First-principles data

| Formula | Symmetry | System | lab value | Functional | Remark | Result |
|---|---|---|---|---|---|---|
| Dy2Pt5Si2 | P4/mmm | - | - | DFT-PBEsol | - | volume 16.8 Å³/atom |
| rhombohedral Ba1 I1 P1 Zr1 | R3m | - | - | DFT-r2SCAN | - | volume 29.5 Å³/atom |
| Sr2CoAl2O6 | C2/m | - | - | DFT-PBEsol | - | net magnetic moment 0.27 μB/atom |
| monoclinic C4 Hf1 V2 W1 | C2/m | - | - | PET-OMat-S (machine-learned potential) | - | bulk modulus 262 GPa |
| orthorhombic Ge1 Mn1 O8 Sb2 | Cmmm | - | - | r2SCAN+rVV10 | not the ground state | density of states within about 0.4 eV of the Fermi level 0.112 states/eV per atom; spin polarisation near the Fermi level 81.34 %; largest spin moment on one atom 4.175 μB |
| tetragonal Cs1 O4 Rb2 Rh1 | I-4m2 | -3% axial strain along [001] at fixed cross-section | - | DFT-HSE06 | - | computed band gap 1.30 eV |
| tetragonal Mo2 Si1 | I4/mcm | - | - | r2SCAN+rVV10 | - | computed band gap 0.00 eV |
| tetragonal zirconia | - | under +1.5% shear between [100] and [001] | - | TASK | - | mean electron effective mass 0.86 m_e |
| PbO | P63mc | - | - | DFT (LDA) | - | shear modulus (Hill average) 6.96 GPa; Young's modulus (Hill average) 19.67 GPa; elastic constant C11 66.28 GPa; elastic constant C12 60.95 GPa; elastic constant C13 21.60 GPa |
| ZrSiC2 | P3m1 | +2% biaxial strain in the (0001) plane, other dimensions held | - | DFT-PBEsol | - | mean distance to the nearest neighbour 1.993 Å; shortest distance from Zr to its first shell of neighbours 2.116 Å; longest distance from Zr to its first shell of neighbours 2.263 Å |
| L12 VPd3 | - | ↑↑↓↓ | - | DFT-PBEsol | - | net magnetic moment 0.00 μB/atom |
| tetragonal Ag1 Ga2 P1 Se2 | I-4m2 | ε_biax = +0.5% in the (001) plane | - | DFT-HSE06 | - | computed smallest direct gap 1.285 eV; energy relative to the unstrained cell 0.295 meV/atom; mean in-plane stress, positive in tension 0.439 GPa |
| trigonal Mg3 S4 Se2 Zn3 | P3m1 | -1% strain applied along the [1-100] axis | - | DFT-r2SCAN | - | hole mass (harmonic mean over directions) 0.502 m_e; energy relative to the unstrained cell 0.503 meV/atom; uniaxial stress, positive in tension -0.710 GPa |
| Mg3TaAu4 | P4/mmm | - | - | DFT-PBEsol | without LO-TO splitting | highest zone-center phonon frequency 264 cm-1 |
| orthorhombic Ni1 Ru3 | Pmm2 | +1.5% biaxial strain in (001), no Poisson relaxation | - | DFT-PBEsol | - | density of states within about 0.2 eV of the Fermi level 1.041 states/eV per atom; mean Fermi velocity 3.496 10⁵ m/s; energy relative to the unstrained cell 12.08 meV/atom; mean in-plane stress, positive in tension 10.36 GPa |
| rock-salt SnSe | Fm-3m | +2.25% biaxial strain in the (111) plane, other dimensions held | - | DFT-HSE06 | - | energy relative to the unstrained cell 9.646 meV/atom; mean in-plane stress, positive in tension 2.451 GPa |
| cubic Cl1 F1 H8 N2 | F-43m | - | - | WC | - | hole mass (harmonic mean over directions) 1.699 m_e |
| orthorhombic B3 Co6 Ge1 Hf3 Si2 | Fmm2 | -2.25% biaxial strain in (001), no Poisson relaxation | - | DFT-PBEsol | - | density of states within about 0.4 eV of the Fermi level 0.504 states/eV per atom; energy relative to the unstrained cell 20.84 meV/atom; mean in-plane stress, positive in tension -13.56 GPa |
| orthorhombic OsCl4 (osmium tetrachloride) | Cmmm | ε_biax = -1% in the (001) plane | - | rev-vdW-DF2 | - | computed band gap 0.28 eV |
| infinite-layer LaNiO2 | - | +1.6% strain applied along the [001] axis | - | optPBE-vdW | doubtful | energy relative to the unstrained cell 2.128 meV/atom; uniaxial stress, positive in tension 3.405 GPa |
| monoclinic Cd4 S1 Se3 Te1 Zn1 | C2 | C2 ordering, 50% unlike pairs | - | DFT-PBEsol | doubtful: it relaxed to a cell whose proportions differ from the given one's by over 8% | formation energy -0.53 eV/atom |
| monoclinic Se4 Te2 Zr3 | C2/m | - | - | r2SCAN+D3(BJ) | - | density 5.641 g/cm³; mean distance to the nearest neighbour 2.733 Å; lattice constant a 14.64 Å; lattice constant b 3.856 Å; lattice constant c 9.168 Å; β of the conventional cell 106.1 ° |
| orthorhombic Au2 Ba1 Ge1 S2 Se2 | P2_12_12 | - | - | DFT-HSE06 | - | volume 27.2 Å³/atom |
| monoclinic Al5 Ir1 Nb2 | C2/m | - | - | DFT-HSE06 | - | formation energy -0.37 eV/atom |
| Zn2HgS2Te | I-4m2 | at 6 GPa | - | optB86b-vdW | - | mean electron effective mass 0.08 m_e |
| hexagonal Ga5 Sn1 Sr5 | P-6m2 | - | - | PET-MAD-S 1.6 (machine-learned potential) | without LO-TO splitting | highest zone-center phonon frequency 197 cm-1 |
| orthorhombic Cu2 Se3 | Cmcm | - | - | r2SCAN+rVV10 | - | density of states within about 0.2 eV of the Fermi level 0.475 states/eV per atom |
| rhombohedral Bi2Se3 (bismuth selenide) | R-3 | - | Bi2Se3 (R-3m): volume = 28.38 Å³/atom (diffraction) | DFT-PBEsol | - | volume 31.4 Å³/atom |
| monoclinic Br1 F1 O2 | Cc | - | - | HSE06+D3 | - | shortest distance from Br to its first shell of neighbours 1.591 Å; longest distance from Br to its first shell of neighbours 1.596 Å |
| tetragonal Al1 Cd4 Hf5 | P4/mmm | +1.5% biaxial strain in (001), no Poisson relaxation | - | r2SCAN+SOC | - | density of states within about 0.2 eV of the Fermi level 0.865 states/eV per atom |
| 15R-zinc sulfide | - | +1.5% strain applied along the [0001] axis | unstrained ZnS (hexagonal (C6v)): electron mass = 0.28 m_e (single crystal) | vdW-DF-C09 | - | mean electron effective mass 0.16 m_e |
| W3CP | Cmcm | - | - | DFT-r2SCAN | - | volume 12.8 Å³/atom |